Computed values

At the r2SCAN+D4 level, LaHgSb [Cmcm, No. 63] shows a formation energy of -0.97 eV/atom.
At the vdW-DF-cx level, 3R-niobium diselenide [R3m, No. 160] shows a density of 6.51 g/cm³, an energy above competing phases of 7 meV/atom and a states at Fermi level of 0.93 per eV per atom. Measurements on NbSe2 (P63/mmc) find a density of 6.3 g/cm³.
At the evGW0 level, TlIn2(BO3)3 [P-3c1, No. 165] shows a theoretical band gap of 4.42 eV.
At the r2SCAN level, PdPS (palladium phosphide sulfide) [Pbcn, No. 60] shows a shear modulus of 29 GPa and a Young's modulus of 73 GPa.
At the r2SCAN level, the (0001) surface of TiAl8C7 [R-3m] shows a surface energy of 1.17 J/m2.
According to the study of doping limits (r2SCAN, against HSE06's band edges), CdInAlSnN4 [I-4, No. 82] has a p-type doping limit above the valence-band top of 2.35 eV and a n-type doping limit below the conduction-band bottom of -1.09 eV.
At the PBEsol ΔSCF, scaled to measurement level, beta-Ca2SiO4 [P21/c] shows an estimated energy of Ce³⁺'s lowest 4f-5d absorption of 3.39 eV.
According to r2SCAN, Y7H2O7F5 [R3, No. 146] has a volume of 13.0 Å³/atom.
According to PBEsol, Hf2TaSi2 [P4/mbm] has a density of 11.74 g/cm³, an energy above competing phases of -25 meV/atom and a states at Fermi level of 0.35 per eV per atom.
At the LDA level, ScCu4In [F-43m] shows a theoretical band gap of 0.00 eV.
At the r2SCAN level, the (010) surface of ZrIr2Pd2 [Cmmm] shows a surface energy of 1.44 J/m2.
At the r2SCAN+rVV10 level, Ca3VAs3 [Pnma] shows a density of 3.88 g/cm³, an energy above competing phases of 41 meV/atom, a cohesive energy of 4.13 eV/atom and a states at Fermi level of 0.33 per eV per atom.